When Pt2Ge2TeS (space group P21, no. 4) (at 5 GPa) is calculated with vdW-DF3-opt2, the volume is 18.4 Å³/atom.
Experimentally, unstrained AuSn4 (Aea2) has a volume of 24.84 Å³/atom (diffraction). When eta-AuSn4 (space group Ccce) (-0.8% biaxial strain in the (001) plane) is calculated with r2SCAN, the volume is 25.3 Å³/atom.
We ran PET-OMat-S (machine-learned potential) on Cd5HgTe6 (space group P31m, no. 157) and found that its volume is 36.5 Å³/atom.
We ran PET-OMAD-S (machine-learned potential) on InAl2P2Sb (space group Imm2, no. 44) and found that its volume is 24.4 Å³/atom.
When Sc2ZrN2 (space group R-3m, no. 166) is calculated with PBEsol, the volume is 14.1 Å³/atom.
We ran r2SCAN+SOC on BaPt4Cd (space group F-43m) (-2% biaxial strain in the (001) plane) and found that its volume is 19.2 Å³/atom.
We ran r2SCAN+rVV10 on Rb4IrO4 (space group C2/m) and found that its volume is 20.8 Å³/atom.
When CuAg (space group I41/amd, no. 141) is calculated with r2SCAN, the volume is 14.4 Å³/atom.
When Ir3Si (space group I4/mcm, no. 140) is calculated with r2SCAN, the volume is 13.7 Å³/atom.
We ran r2SCAN on Ba2Au3 (space group R-3m, no. 166) and found that its volume is 32.1 Å³/atom.
When Cu2ZnSnS4 (I-4) is measured, the volume is 20.02 Å³/atom (293 K, diffraction). We ran PBEsol on stannite-type Cu2ZnSnS4 and found that its volume is 19.4 Å³/atom.
We ran r2SCAN on Al5As4Sb (space group I-4m2, no. 119) (-0.5% uniaxial strain parallel to [001]) and found that its volume is 24.1 Å³/atom.
We ran OFR2 on HfZrCSe (space group P63mc) and found that its volume is 15.9 Å³/atom.
As measured, SrBr2 (P4/n) has a volume of 32.22 Å³/atom (diffraction). We ran SevenNet-0 (machine-learned potential) on SrBr2 (space group P42/mnm, no. 136) and found that its volume is 40.2 Å³/atom.
When AgLaSn (space group P63/mmc, no. 194) is calculated with PBEsol, the volume is 25.9 Å³/atom.
We ran r2SCAN on WMo5Al2 (space group P-4m2, no. 115) and found that its volume is 15.2 Å³/atom.
We ran LDA on TaRhNi2 (space group P4/mmm, no. 123) and found that its volume is 12.4 Å³/atom.
We ran MACE-MPA-0 (machine-learned potential) on LaIrSb (space group I41md, no. 109) and found that its volume is 25.7 Å³/atom.
When RhPt2Pd (space group P4/mmm, no. 123) is calculated with r2SCAN-L, the volume is 15.2 Å³/atom.
When FrBr2 (space group C2/m) is calculated with PBEsol, the volume is 44.8 Å³/atom.
We ran PBEsol on FrPtCl5F (space group Cm) and found that its volume is 27.3 Å³/atom.
We ran PBEsol on Mg5S3SeTe (space group Imm2, no. 44) and found that its volume is 25.2 Å³/atom.
When YScGe2O7 (space group C2, no. 5) (-1.6% equibiaxial strain in (001)) is calculated with HSE06, the volume is 12.9 Å³/atom.
When TiNb2CN2 (space group P-3m1, no. 164) is calculated with WC, the volume is 10.4 Å³/atom.